First-principles data

crystal; symmetry; case; theory; result; expt.
Al2Sc3Y3N8; R3m, no. 160; +1.5% [1-100] uniaxial strain, lateral dimensions fixed; hybrid DFT (HSE06); "calculated lowest direct band-gap energy E_dir 1.859 eV; E_strain 2.992 meV atom⁻¹; uniaxial normal stress (compression negative) 5.379 GPa"; -
Ga2Ru4MnMg; P4/mmm, no. 123; 7.5 GPa; GAM; "mean density of states in a window of roughly ±0.2 eV centred on EF 0.790 states/eV per atom; spin polarization around the Fermi energy 32.32 %; highest spin moment of any atom 3.241 Bohr magnetons"; -
AlGa3NSb3; Pmm2, no. 25; -; PET-OMat-S (machine-learned potential); cell volume per atom 23.9 Å³/atom; -
CdAg2SiS3Te; P1, no. 1; -; hybrid DFT (HSE06); relative energy vs. Cm ordering -10.30 meV atom⁻¹; -
Ni2Mn3Cr; Amm2, no. 38; -; MEAM (force field); cell volume per atom 11.9 Å³/atom; -
Ge2Bi2S5; P-3m1; P-3m1 order with 14% unlike pairs; rev-vdW-DF2; "mean density of states in a window of roughly ±0.4 eV centred on EF 0.210 states/eV per atom; E − E(P-3m1 order, 29% unlike pairs) 34.29 meV atom⁻¹"; -
Ir2MnLa2; C2/m, no. 12; -; hybrid DFT (HSE06); net magnetization 0.00 μ_B/atom; -
Co2CuAl4; R-3m; -; DFT (PBEsol); lowest ω_opt(Γ) (< 0 if imaginary) 133.7 cm^-1; -
lead monosulfide; Cmcm, no. 63; 2 GPa; r2SCAN+rVV10; cell volume per atom 24.8 Å³/atom; PbS (Fm-3m) at ambient pressure: volume 25.98 Å³/atom (200 K, diffraction)
Sn3MgO4; P4mm, no. 99; -; rev-vdW-DF2; calculated lowest direct band-gap energy E_dir 1.822 eV; -
diindium trioxide; C2/m, no. 12; (001)-plane biaxial strain: +3%; DFT (r2SCAN); "E_strain 8.900 meV atom⁻¹; mean in-plane stress σ∥ (positive = tensile) 3.530 GPa"; -
Hf2Sn3Se10; C2/m; +0.75% biaxial strain in the (001) plane; r2SCAN+D3(BJ); "E_strain 0.615 meV atom⁻¹; mean in-plane stress σ∥ (positive = tensile) 0.554 GPa"; -